When cubic Au in Im-3m, No. 229 is calculated with revPBE, the D(EF) is 0.290 states/eV per atom, the mean Fermi speed is 14.05 10⁵ m/s, the C11 is 143.8 GPa, the C12 is 147.3 GPa and the C44 is 76.55 GPa.

We ran DFT-PBEsol on hexagonal PtNiGe in P6_3/mmc, No. 194 (at 10 GPa) and found that its D(EF) is 0.630 states/eV per atom.

When TaCo2 in Fd-3m is calculated with DFT-r2SCAN, the D(EF) is 0.688 states/eV per atom, the spin polarization ratio near the Fermi energy is 33.98 % and the largest single-site spin moment (m_max) is 1.391 μ_B.

We ran DFT-PBE on rhombohedral NbSSe in R3m, No. 160 and found that its D(EF) is 0.919 states/eV per atom and its mean Fermi speed is 2.465 10⁵ m/s.

We ran DFT-r2SCAN on fcc Co and found that its D(EF) is 0.619 states/eV per atom, its mean Fermi speed is 5.600 10⁵ m/s, its spin polarization ratio near the Fermi energy is -58.74 %, its Hill shear modulus is 105.7 GPa, its Young's modulus (Voigt–Reuss–Hill average) is 271.4 GPa and its C11 is 282.3 GPa. As measured, it has a Young's modulus of 199.7 GPa (β (fcc), 298 K) and a C11 of 225 GPa (298 K). As measured, Co (hcp, P63/mmc) has a shear modulus of 76.4 GPa.

When tetragonal BaSnO2S in P4/mmm, No. 123 (at 10 GPa) is calculated with DFT-PBEsol, the D(EF) is 0.055 states/eV per atom.

When TaPtS4 in P2/m is calculated with LDA (VWN), the D(EF) is 0.628 states/eV per atom.

We ran r2SCAN+SOC on orthorhombic Au4PbGeP4 in Amm2, No. 38 and found that its D(EF) is 0.298 states/eV per atom.

When cubic Ta in Im-3m, No. 229 is calculated with DFT-PBE, the D(EF) is 1.310 states/eV per atom and the mean Fermi speed is 6.081 10⁵ m/s.

When rhombohedral ZrTaNbVC4 in R3m, No. 160 is calculated with DFT-PBE, the D(EF) is 0.425 states/eV per atom.

We ran DFT-r2SCAN on tetragonal VN in P4/nmm, No. 129 and found that its D(EF) is 0.739 states/eV per atom and its mean Fermi speed is 4.603 10⁵ m/s.

We ran DFT-PBEsol on trigonal InBNSb in P3m1, No. 156 (+1.5% biaxial strain in the (11-20) plane, other dimensions held) and found that its D(EF) is 0.178 states/eV per atom, its strain energy is 5.437 meV per atom and its mean in-plane stress (negative in compression) is 3.317 GPa.